PBEsol gives platinum monogermanide [P63/mmc, hexagonal] (on the lattice of PtSn) (remark: without LO-TO splitting) a highest-frequency Γ mode without LO–TO splitting of 167 cm^-1.

LDA predicts that boron nitride [Fmm2, orthorhombic] (-1.5% biaxial strain in the (010) plane) has a strain energy Es of 14.99 meV per atom and a mean in-plane normal stress in the tension-positive convention of -18.30 GPa.

In the lab, AlAg (R-3m) shows a volume of 17.18 Å³/atom (diffraction). r²SCAN predicts that AlAg [P-3m1, trigonal] has a volume per atom of 16.5 Å³ per atom.

SevenNet-0 (machine-learned potential) gives VHfGe2 [P4/mmm, tetragonal] (remark: not the ground state) a volume per atom of 18.3 Å³ per atom.

PBE predicts that WSrS4 [I41/a, tetragonal] has a volume per atom of 27.0 Å³ per atom.

PBEsol gives TiAgAl2 [I-4m2] an electrical resistivity at 300 K of 29.0 μΩ-cm.

In experiments on LaH2 (Fm-3m), the resistivity is 30 μΩ cm (295 K). r²SCAN gives cubic lanthanum dihydride an electrical resistivity at 300 K of 21.7 μΩ-cm.

r²SCAN gives Ir2AgNi [P4/mmm, tetragonal] a bulk modulus of 247 GPa.